First-principles data

Task: estimate the SCAN result for CsSe$_{4}$TlY$_{2}$ (P$\bar{6}$m2, No. 187).
Answer: mean atomic volume 30.6 Å3/atom

Task: estimate the HSE06 result for CGe$_{5}$ (P3m1, No. 156).
Answer: mean atomic volume 19.2 Å3/atom

Task: estimate the r²SCAN result for S$_{3}$Sn$_{2}$Sr (I4/mmm, No. 139).
Answer: mean atomic volume 25.7 Å3/atom

Q: What does PBEsol give for K$_{2}$Li$_{2}$SeTe (P4mm, No. 99)?
A: The mean atomic volume is 26.4 Å3/atom.

Task: estimate the r²SCAN50 result for As$_{7}$GaIn$_{6}$ (R3m, No. 160).
Answer: mean atomic volume 26.6 Å3/atom

Q: What does PBEsol give for AgHfIn (P6$_{3}$/mmc, No. 194)?
A: The mean atomic volume is 19.5 Å3/atom.

Q: What does MACE-MPA-0 (machine-learned potential) give for zinc-blende MnN (F-43m)?
A: The mean atomic volume is 9.9 Å3/atom.

Q: What does mBEEF give for ZrIrRhNi (Pmmm)?
A: The mean atomic volume is 14.3 Å3/atom.

Q: What does MACE-MPA-0 (machine-learned potential) give for Ag$_{4}$Rh (I4/m, No. 87)?
A: The mean atomic volume is 17.1 Å3/atom.

Task: estimate the PBEsol result for C$_{2}$ScSe$_{2}$Y$_{3}$ (P3m1, No. 156).
Answer: mean atomic volume 18.7 Å3/atom

Q: What does r²SCAN give for Mg$_{3}$NiPd$_{2}$ (P4/mmm, No. 123)?
A: The mean atomic volume is 15.0 Å3/atom.

Task: estimate the BEEF-vdW result for Ta5W (P2/m).
Answer: mean atomic volume 17.9 Å3/atom

Q: What does rVV10 give for Ge$_{3}$O$_{6}$Sn (R3, No. 146)?
A: The mean atomic volume is 14.7 Å3/atom.

Task: estimate the r²SCAN result for SrAgGaGe2 (I-4m2).
Answer: mean atomic volume 21.7 Å3/atom

Q: What does AM05 give for rock-salt zinc(II) oxide (Fm$\bar{3}$m, No. 225) ((110) biaxial strain, ε = +1.5%)?
A: The mean atomic volume is 9.9 Å3/atom.
In experiments on unstrained ZnO (P63mc), the volume is 11.90 Å³/atom (298 K, diffraction).

Task: estimate the vdW-DF-cx result for hexagonal Sb$_{2}$Te (P$\bar{3}$m1, No. 164) ((10$\bar{1}$0) biaxial strain, ε = -0.75%).
Answer: mean atomic volume 31.4 Å3/atom

Task: estimate the PET-OMAD-S (machine-learned potential) result for CaNRh (P4$_{2}$/mmc, No. 131).
Answer: mean atomic volume 15.4 Å3/atom

Q: What does PBEsol give for Ge$_{3}$Mn$_{2}$S$_{2}$Se$_{3}$ (R3m, No. 160) (pressure: 0.5 GPa)?
A: The mean atomic volume is 19.3 Å3/atom.

Q: What does mBEEF give for InN$_{2}$SiTi$_{4}$ (P$\bar{6}$m2, No. 187)?
A: The mean atomic volume is 13.2 Å3/atom.

Q: What does PET-OMat-S+D3(BJ) (machine-learned potential) give for Hg$_{7}$S$_{2}$Se$_{2}$Te$_{3}$ (R3m, No. 160)?
A: The mean atomic volume is 30.8 Å3/atom.

Q: What does r²SCAN give for BGaNP (P3m1, No. 156) (pressure: 4 GPa)?
A: The mean atomic volume is 11.5 Å3/atom.

Q: What does PBEsol give for rhodium aluminide (R$\bar{3}$m, No. 166)?
A: The mean atomic volume is 13.1 Å3/atom.

Q: What does SevenNet-l3i5 (machine-learned potential) give for BaCaOS (P63mc)?
A: The mean atomic volume is 26.5 Å3/atom.

Task: estimate the LDA result for dreyerite (bismuth orthovanadate) ((001) biaxial strain, ε = +0.8%).
Answer: mean atomic volume 14.2 Å3/atom
As measured, unstrained BiVO4 (I41/amd) has a volume of 14.63 Å³/atom (diffraction).

Q: What does HSE06 give for WC-type ruthenium monoboride?
A: The mean atomic volume is 9.9 Å3/atom.

Task: estimate the r²SCAN+SOC result for AgCaCuIn (F$\bar{4}$3m, No. 216).
Answer: mean atomic volume 19.9 Å3/atom

Task: estimate the HSE06 result for Co$_{2}$CuNi$_{2}$ (C2/m, No. 12) (remark: doubtful: the cell isn't fully relaxed).
Answer: mean atomic volume 11.8 Å3/atom

Q: What does rVV10 give for H$_{6}$In$_{2}$Zr (P$\bar{3}$m1, No. 164) (remark: doubtful: it relaxed to a cell whose proportions differ from the given one's by over 8%)?
A: The mean atomic volume is 11.6 Å3/atom.

Task: estimate the PBEsol result for Hf$_{2}$NSi (P6$_{3}$/mmc, No. 194).
Answer: mean atomic volume 14.5 Å3/atom

Task: estimate the PBEsol result for Au$_{4}$Cs$_{2}$KRbSe$_{4}$ (Imm2, No. 44) (+1% uniaxial strain parallel to [100]).
Answer: mean atomic volume 33.5 Å3/atom

Task: estimate the PET-OMat-S (machine-learned potential) result for As$_{4}$MgWZn$_{2}$ (I$\bar{4}$2m, No. 121).
Answer: mean atomic volume 24.7 Å3/atom

Task: estimate the HSE03 result for ZrGa2-type Al$_{2}$Ti.
Answer: mean atomic volume 15.7 Å3/atom
Experiment gives it a volume of 16.09 Å³/atom (diffraction).